formula	symmetry	system	lab value	functional	result
15R-ZnS	R3m	neutral S vacancy (site 3 of 5), 40-atom cell	undoped ZnS (zincblende, F-43m): band gap = 3.85 eV (19 K, measured value quoted from literature)	HSE06	calculated widest gap near the Fermi level 2.627 eV; calculated gap between filled and empty levels 2.627 eV
zinc-blende GaN	F-43m	(110) surface, 11.0 Å film	bulk GaN (β, F-43m): band gap = 3.23 eV (300 K, direct)	GLLB-SC	calculated band gap 3.33 eV